Computed values

[PBE+D3] tetragonal barium hydride chloride (P4/nmm, #129), (100) surface plane, 8.8 Å film: calculated energy band gap = 3.7 eV
[HSE06@PBE] 3R-molybdenum diselenide (R3m, #160), sheet, 2 layers: calculated energy band gap = 1.7 eV [measured: MoSe2 (3-layer polytype, R3m): optical gap 1.4 eV (nanostructure, 2 layers, 4 K, photoluminescence)]
[DFT-r2SCAN] hexagonal MoPI (P63mc, #186), sheet, 2 layers: calculated energy band gap = 0.0 eV
[PBE+D3] monoclinic GeSiO4 (Pc, #7), (010) surface plane, 15.3 Å film: calculated energy band gap = 1.6 eV
[HSE06@PBE] monoclinic ZnCd4Se5 (Cm, #8): calculated energy band gap = 1.5 eV
[DFT-HSE06] wurtzite indium(III) nitride (P63mc, #186), (11-20) surface plane, 5.3 Å film: calculated energy band gap = 1.3 eV [measured: bulk InN (P63mc): band gap 0.7 eV (300 K, direct)]
[optB86b-vdW] monoclinic MoSnS4 (Cm, #8): calculated energy band gap = 0.0 eV
[DFT-PBEsol] wurtzite SnC (P63mc): calculated energy band gap = 1.0 eV
[DFT-PBEsol] MoWSe3Te, sheet: calculated energy band gap = 1.3 eV
[HSE06@PBE] Ga3AlP2As2 (Cm): calculated energy band gap = 2.1 eV
[DFT (LDA)] Al5InN6 (C2/m), (010) surface, 13.3 Å film: calculated energy band gap = 0.4 eV
[DFT-PBEsol] orthorhombic CuAgLa2Se4 (Pma2, #28): calculated energy band gap = 0.9 eV
[DFT (LDA)] monoclinic Sn2Ti2S5Se3 (Pm, #6): calculated energy band gap = 0.0 eV
[DFT (LDA)] tetragonal diiron silicide (I4/mmm, #139), (001) surface plane, 13.2 Å film: calculated energy band gap = 0.0 eV
[DFT-PBE] rock-salt lead(II) telluride (Fm-3m, #225): calculated energy band gap = 0.7 eV [measured: band gap 0.32 eV (rock salt, 300 K, earlier experiment)]
[HSE03] trigonal Al3PAs2 (P3m1, #156): calculated energy band gap = 1.9 eV
[DFT-PBE] Ru3Ga4 (C2/m), (001) surface, 14.3 Å film: calculated energy band gap = 0.0 eV
[DFT-HSE06] trigonal SnHf3S8 (P-3m1, #164): calculated energy band gap = 0.6 eV
[HSE06@PBE] SiSn (P63mc), (10-10) surface, 3.7 Å film, hydrogen-capped: calculated energy band gap = 2.1 eV
[GLLB-SC] monoclinic Zn4Be2Te3Se3 (Cm, #8): calculated energy band gap = 2.4 eV
[DFT-PBEsol] trigonal Al2AsSb (P3m1, #156): calculated energy band gap = 0.3 eV
[DFT-r2SCAN] beta-silver(I) telluride (P21/c, #14), (010) surface plane, 4.4 Å film: calculated energy band gap = 0.5 eV [measured: bulk Ag2Te (P21/c): band gap 0.06 eV (bulk)]
[DFT-HSE06] hexagonal Sn2SbBr (P-6m2, #187), (11-20) surface plane, 4.3 Å film: calculated energy band gap = 0.7 eV
[DFT-PBEsol] Mg3NiC4 (Immm), (010) surface, 8.6 Å film: calculated energy band gap = 0.3 eV